Simulation summary

Formula  Symmetry  Case  Theory  Result  lab value
CoPdP (cobalt palladium phosphide)  P4/nmm, No. 129  (001) facet, no spin  r²SCAN  surface energy σ 1.47 J m-2  -
Ge2 K1 O9 V3  Cmcm, No. 63  -  r2SCAN+U  calculated band-gap energy 1.25 eV  -
Zr2Ga3  Fdd2  -  r²SCAN  shear modulus μ 75 GPa; Young's modulus 186 GPa  -
Co₃PdPtCu intermetallic  C2, No. 5  -  r²SCAN  volume per atom 12.6 Å³ per atom  -
Fe₅CoP₂ (iron cobalt phosphide)  C2, No. 5  -  PBE  maximum magnetic moment on an individual atom 2.26 μB; saturation magnetisation μ_0M_s 1.38 T; absolute DOS spin polarization at EF 38 %; FM stabilisation energy against the most favourable competing order 68 meV per magnetic atom  -
Cs₂NaGaF₆ (cesium sodium gallium fluoride)  Fm-3m, No. 225  -  HSE06  volume per atom 16.8 Å³ per atom  -
LiCr₂F₆ (lithium chromium fluoride)  P4₂/mmc, No. 131  -  r2SCAN+U  heat of formation -2.91 eV/atom  -
La₂UO₆ (lanthanum uranium oxide)  P-3m1, No. 164  -  PBEsol, harmonic  PBEsol frequency of the lowest zone-center optical mode (imaginary given as negative) 88 cm^-1; PBEsol wavenumber of the highest mode at q = 0 with no LO-TO correction 681 cm^-1; PBEsol-calculated frequency of the lowest-lying cell-doubling phonon (negative for an unstable mode) 51 cm^-1; PBEsol minimum phonon frequency ω_min (negative if imaginary, otherwise set to 0) 0 cm^-1; ω_max (PBEsol phonons) 748 cm^-1; ⟨ωph⟩ from PBEsol 305 cm^-1  -
EuF2  P4/nmm  -  r²SCAN  volume per atom 14.9 Å³ per atom  EuF2 (Fm-3m): volume = 16.23 Å³/atom (diffraction)
LiScZnP₂ (lithium scandium zinc phosphide)  P3m1, No. 156  -  r²SCAN  total magnetic moment per atom 0.00 μB per atom  -
Na₄Hg₃Ga intermetallic  R-3m, No. 166  -  r²SCAN  heat of formation -0.21 eV/atom  -
PmSI  Pmmn  -  rev-vdW-DF2  volumetric mass density 4.65 g/cm³; signed distance to the hull of all other phases (positive above) 49 meV/atom  -
Ca₅PdCd₂ intermetallic  Fmmm, No. 69  -  r²SCAN  volumetric mass density 3.65 g/cm³; signed distance to the hull of all other phases (positive above) 16 meV/atom; cohesive energy Ec 2.48 eV/atom; DOS at the Fermi level 0.68 per eV per atom  -
K₂Fe₇O₁₁ (potassium iron oxide)  P1, No. 1  -  r2SCAN+U  maximum magnetic moment on an individual atom 3.82 μB; saturation magnetisation μ_0M_s 0.16 T; FM stabilisation energy against the most favourable competing order -196 meV per magnetic atom  -
Cs₂FeGaS₄ (cesium iron gallium sulfide)  C2, No. 5  -  r2SCAN+rVV10  volume per atom 29.8 Å³ per atom  -
Sc₂Si (scandium silicide)  Fm-3m, No. 225  -  PBE  calculated band-gap energy 0.00 eV  -